{"compound": "AgAuCl6Cs2", "space_group": "I4cm", "experiment": "AgAuCl6Cs2 (Fm-3m): volume = 28.53 Å³/atom (diffraction)", "method": "r2SCAN+rVV10", "volume [Å³/atom]": 29.3}
{"compound": "B2Ru2Th", "space_group": "Fddd", "method": "DFT-r2SCAN", "net moment [μB/atom]": 0.00}
{"compound": "B2Fe2Y", "space_group": "I4/mmm", "method": "DFT-PBE", "volume [Å³/atom]": 12.3}
{"compound": "Li6N3Ni2", "space_group": "Amm2", "method": "DFT-r2SCAN", "density [g/cm³]": 2.71, "energy above competing phases [meV/atom]": 32, "cohesive energy [eV/atom]": 3.40, "states at Fermi level [per eV per atom]": 0.28}
{"compound": "Br4Cs2I2Pd", "space_group": "Cmmm", "experiment": "Br4Cs2I2Pd (I4/mmm): volume = 36.38 Å³/atom (diffraction)", "method": "HSEsol", "volume [Å³/atom]": 36.3}
{"compound": "CsLuS4Sn", "space_group": "P2_1", "method": "r2SCAN+rVV10", "energy of formation [eV/atom]": -1.41}
{"compound": "BrF3Sn", "space_group": "P4/mbm", "method": "r2SCAN+rVV10", "computed band gap [eV]": 1.57}
{"compound": "GdNiC2", "space_group": "Amm2", "method": "DFT-r2SCAN", "largest atomic moment [μB]": 6.99, "magnetisation [T]": 0.00, "size of the spin polarisation at Fermi level [%]": 0.0, "lead of parallel spins over the best other order [meV per magnetic atom]": -6}
{"compound": "AlLi4NbO6", "space_group": "C2", "method": "DFT-r2SCAN", "capacity for Li of the first step of oxidation [mAh/g]": 88, "capacity for Li of the first step of reduction [mAh/g]": 66}
{"compound": "CaCl3K", "space_group": "R3c", "method": "r2SCAN+rVV10", "volume [Å³/atom]": 28.9}
{"compound": "Br3CrCs", "space_group": "I4/mcm", "method": "r2SCAN+U+rVV10", "net moment [μB/atom]": 0.80}
{"compound": "C15 ZrMo2", "space_group": "Fd-3m", "method": "DFT-r2SCAN", "net moment [μB/atom]": 0.00}